r²SCAN run on Pd₇CuAu (Cm) finished: crystallographic density Dx = 12.48 g/cm3, mean distance to the closest neighbouring atom = 2.716 Å, a-axis lattice constant = 11.67 Å, b-axis length = 3.867 Å, lattice constant c = 6.239 Å, lattice angle β of the conventional cell = 108.1 °
HISS run on Pd7In3 (C2/m), neutral Pd vacancy (site 1 of 4), 30-atom cell finished: D(E) averaged from about 0.4 eV below to about 0.4 eV above EF = 0.230 states/eV per atom
r2SCAN+D4 run on ordered Rb₀.₅K₁.₅CuAs (Pm), neutral missing As atom (8-fold site), 32-atom cell finished: net spin magnetisation per cell = 1 μB, largest local spin magnetic moment μ_spin = 0.051 μB
PBE0 run on ε-InSe (P-6m2) finished: calculated largest energy gap near the Fermi level = 1.798 eV, calculated energy gap between occupied and unoccupied states = 1.798 eV; vs experimental value: band gap 1.31 eV (4 K, near-band-edge photoluminescence peak)
r2SCAN+SOC run on (110) LaYAgAl surface (P4mm), 10.1 Å film finished: calculated energy gap = 0.00 eV
WC run on Y₃AsTe₂ (P-3m1), neutral missing As atom, 54-atom cell finished: D(E) averaged from about 0.4 eV below to about 0.4 eV above EF = 0.499 states/eV per atom
PBEsol run on RhSbS (P213) finished: average volume per atom = 18.1 Å³ per atom
r²SCAN run on (110) TiRh₄Al₅ surface (P4/mmm), 6.3 Å film finished: D(E) averaged from about 0.2 eV below to about 0.2 eV above EF = 0.586 states/eV per atom